Computed values

1. 1T-PtSe2 [P-3m1]: rev-vdW-DF2 (remark: without LO-TO splitting) highest zone-center phonon frequency 213 cm-1
2. HfZrTiO₆ [P3m1]: DFT-PBEsol volume 10.2 Å³/atom
3. Al₃PAs₂ [I-4m2], +2.25% uniaxial strain along [100]: DFT (LDA) calculated band gap 1.17 eV
4. SnSi₆C₇ [R3m]: DFT-PBEsol volume 11.1 Å³/atom
5. Hf₂Ti₃CN₄ [C2/m]: PET-OMat-S (machine-learned potential) formation energy -1.62 eV/atom
6. SnS₂ (stannic sulfide) [Fd-3m]: PBE+D3(BJ) calculated smallest direct gap 1.216 eV; vs experimental value: SnS2 (CdI2 type (C6), P-3m1): smallest direct gap = 2.88 eV (direct transition, optical absorption)
7. Sb₂S₂Te [I4/mmm], at 2 GPa: PBE+D3 calculated band gap 0.00 eV
8. SiP (silicon monophosphide), 2D sheet, +2% biaxial strain in its plane: DFT-r2SCAN mean distance to the nearest neighbour 2.277 Å, height between the outermost atoms 4.584 Å, shortest distance from Si to its first shell of neighbours 2.270 Å, longest distance from Si to its first shell of neighbours 2.387 Å
9. Pt₃SSe₃Te₂ [P3m1], +1.5% biaxial strain in the (0001) plane, other dimensions held: PBE+D3(BJ) (remark: doubtful) density of states within about 0.2 eV of the Fermi level 0.299 states/eV per atom
10. zinc-blende GaN [F-43m], -2.4% biaxial strain in the (110) plane: DFT-PBE lowest optical phonon at the zone centre (negative if imaginary) 533.9 cm⁻¹
11. Ga₈P₃NAs₄ [R3m]: DFT-r2SCAN lowest optical phonon at the zone centre (negative if imaginary) 64.56 cm⁻¹
12. SiAl2 [P-3m1]: vdW-DF2 calculated band gap 0.00 eV
13. rutile-type tungsten(IV) oxide, -2% biaxial strain in the (110) plane: DFT-PBEsol strain normal to the (110) plane 0.512 %
14. TiSiC2 [P3m1], -1% uniaxial strain along [0001]: DFT-PBE lowest optical phonon at the zone centre (negative if imaginary) 99.51 cm⁻¹, mean electronic relative permittivity 12.54, long-wavelength refractive index (mean over directions) 3.541
15. SnGeSi₂O₈ [C2], +1.5% biaxial strain in the (001) plane: DFT-PBE energy relative to the unstrained cell 0.883 meV/atom, mean in-plane stress, positive in tension 0.590 GPa
16. W [Im-3m]: DFT-PBEsol volume 15.7 Å³/atom; vs experimental value: volume = 15.85 Å³/atom (298 K, diffraction)